First-principles data

1. matlockite-type BaFBr (space group P4/nmm): PBEsol+D3 computed band gap 5.03 eV; vs observed: band gap 8.3 eV (excitation spectrum threshold)
2. CuGeP2 (space group I-42d): HSE06 computed band gap 0.00 eV
3. C29H23OP (space group Cc), 1 GPa: LDA computed band gap 3.36 eV
4. Sn2Ge5Se3Te4 (space group Cm), +2% isotropic strain within the (100) plane: evGW@r2SCAN computed band gap 0.20 eV
5. Zr2Si (space group P63/mmc): LDA computed band gap 0.00 eV; vs observed: Zr2Si (tetragonal, I4/mcm): band gap 0 eV (metallic, no gap)
6. SrAu2GeO4 (space group I222), uniaxial [010] strain of -3%, laterally clamped: AM05 computed band gap 0.33 eV
7. In2BAs3 (space group I4/mmm): HSE06 computed band gap 0.00 eV
8. Cd3Zn2Te4Se (space group Cm), 6 GPa: HSE06 computed band gap 1.86 eV
9. C7H3IN4 (space group P21), at 1.5 GPa: HSE06+D3(BJ) computed band gap 3.28 eV
10. NbW5Mo (space group Fmm2), +1.5% isotropic strain within the (001) plane: HSE06 computed band gap 0.00 eV
11. ZnSeO4 (space group I4_1/a), in the unit cell of ZnMoO4: PBEsol computed band gap 1.42 eV
12. Nb2Ru7Co3 (space group Pm): HSE06 computed band gap 0.00 eV